{"formula": "Ni₃RhGe₂", "sg": "No. 26", "xc": "DFT (r2SCAN)", "calculated Eg [eV]": 0.0}
{"formula": "MgCdZn₂Se₄", "sg": "No. 121", "case": "interstitial gallium (Gaᵢ)", "xc": "the study of a defect (r2SCAN+rVV10, against HSE06's band edges)", "defect formation energy (DFE) with EF at the center of the band gap, under defect-favoring growth conditions [eV]": 1.80, "interstitial formation energy at mid-gap (elemental reference) [eV]": 1.80}
{"formula": "SnIrO4", "sg": "Cmmm", "xc": "DFT (r2SCAN)", "bulk modulus [GPa]": 237}
{"formula": "IrIn", "sg": "No. 12", "case": "(51-1) slab", "xc": "DFT (r2SCAN)", "vacuum work function [eV]": 4.7}
{"formula": "Ag₃AsSe₃", "sg": "No. 161", "xc": "r2SCAN+rVV10", "E_f [eV/atom]": -0.1, "lab value": "formation enthalpy = -101.8 kJ/mol, or -0.1507 eV/atom (powder, 298 K, EMF with solid electrolyte)"}
{"formula": "cadmium thiogallate (CdGa₂S₄)", "case": "(103) slab", "xc": "DFT (r2SCAN)", "surface formation energy [J/m2]": 0.6}
{"formula": "Y₂OsC₂", "sg": "No. 62", "case": "(101) slab", "xc": "r2SCAN+rVV10", "vacuum work function [eV]": 3.4}
{"formula": "Ce₂BiN", "sg": "No. 129", "xc": "r2SCAN+rVV10", "atomic volume [A^3/atom]": 26}
{"formula": "BaTi₄O₆", "sg": "No. 123", "case": "neutral vacancy on the oxygen sublattice (V_O)", "xc": "DFT (r2SCAN)", "change in total cell magnetization due to one vacancy [μB]": -2.37}
{"formula": "Ti₂Pd₉Bi", "sg": "No. 123", "case": "neutral vacancy on the palladium sublattice (V_Pd), Pd-rich regime", "xc": "DFT (r2SCAN)", "ΔEf [eV]": 0.5}
{"formula": "Hf₃Se₂", "sg": "No. 139", "xc": "DFT (r2SCAN)", "magnetic moment per atom [μ_B/atom]": 0.0}
{"formula": "ε-Fe2N-type ditungsten carbide", "xc": "DFT-PBEsol", "atomic volume [A^3/atom]": 12}
{"formula": "ZnN₂H₄Te", "sg": "No. 4", "xc": "hybrid DFT (HSE06)", "calculated Eg [eV]": 3.3}
{"formula": "Sc₃Bi₂Te", "sg": "No. 12", "xc": "r2SCAN+rVV10", "E_f [eV/atom]": -1.0}
{"formula": "LaNiAl6", "sg": "P4/mmm", "case": "(112) surface, no spin", "xc": "DFT (r2SCAN)", "surface formation energy [J/m2]": 1.3}
{"formula": "Ba₆Ga₂O", "sg": "No. 14", "xc": "DFT (r2SCAN)", "E_f [eV/atom]": -0.8}
{"formula": "AgCd₂GaS₄", "sg": "No. 121", "xc": "DFT (r2SCAN)", "shear modulus μ [GPa]": 19, "modulus of elasticity in tension [GPa]": 51}
{"formula": "SrAgAs", "sg": "P63/mmc", "xc": "DFT (r2SCAN)", "E_f [eV/atom]": -0.9}
{"formula": "Zr₃Sn", "sg": "No. 221", "xc": "DFT (r2SCAN)", "magnetic moment per atom [μ_B/atom]": 0.0}
{"formula": "Mn₂CoGa", "sg": "No. 44", "case": "(001) slab", "xc": "DFT (r2SCAN)", "E_ads(O) from r2SCAN [eV]": -1.39, "E_ads(C) from r2SCAN [eV]": 1.46, "difference in adsorption energies (C minus O) at the r²SCAN level [eV]": 2.849}
{"formula": "CrVO4-type iron vanadate", "xc": "DFT (r2SCAN)", "calculated Eg [eV]": 1.7, "lab value": "FeVO4 (P-1): optical gap = 2.1 eV"}
{"formula": "CuGeSiP₃", "sg": "No. 8", "xc": "DFT (r2SCAN)", "theoretical density [g/cm³]": 3.85, "E_hull (compound itself excluded from the hull) [meV atom⁻¹]": 7, "cohesive energy [eV/atom]": 3.97, "N(EF) [per eV per atom]": 0.04}
{"formula": "MnP-type palladium monosilicide", "case": "(011) slab", "xc": "RPBE", "remark": "on (011), next to Si", "RPBE dissociative adsorption energy of CO₂ (adjacent fragments) [eV]": -0.02}
{"formula": "PuNbO₄", "sg": "No. 15", "xc": "r2SCAN, with HSE06's ε∞", "highest optical phonon frequency for q → 0 including the nonanalytic term [cm⁻¹]": 823}